Calculated properties

Sm2B4O9 (No. 2) by r2SCAN => heat of formation -3.10 eV/atom
baddeleyite-type niobium oxynitride by r2SCAN+rVV10 => theoretical energy band gap 1.97 eV [experiment: NbON (P21/c): band gap = 2.1 eV (film)]
mercury indium aluminum selenide (HgInAlSe4) (No. 82) by HSE06+D3 => net magnetization 0.00 μ_B/atom
La4As2O4S5 (No. 1) by HSE06 => theoretical lowest direct bandgap 2.09 eV
ZnP2N4 (I-4) by r2SCAN => density 4.14 g/cc, E_compound − E_competing phases -93 meV per atom, cohesive energy Ec 4.47 eV/atom
Sc2H2S (P-3m1), spin-orbit: if heavy by anisotropic Eliashberg theory in r2SCAN => r2SCAN superconducting critical temperature from the anisotropic Eliashberg equations with any spin–orbit coupling (SOC) correction applied 0.0 K
Y2ThGe4Si8O4 (No. 166), temperature: 300 by Boltzmann equation in r2SCAN => isotropic average of the lattice thermal conductivity tensor at 300 K (Boltzmann transport, r2SCAN meta-GGA) 15.68 W m⁻¹ K⁻¹, smallest principal value of the lattice thermal conductivity tensor at 300 K calculated with the r²SCAN functional 5.76 W m⁻¹ K⁻¹, r2SCAN anisotropy ratio (max/min) of the lattice thermal conductivity κL at 300 K 3.6, mode-averaged phonon linewidth normalized by frequency at 300 K with the r2SCAN meta-GGA 1.0 %, off-diagonal fraction κOD/κL at 300 K (BTE, r2SCAN) 1.94 %
W4B3 (Imm2) by PBEsol => modulus of rigidity 217 GPa, Young's modulus 538 GPa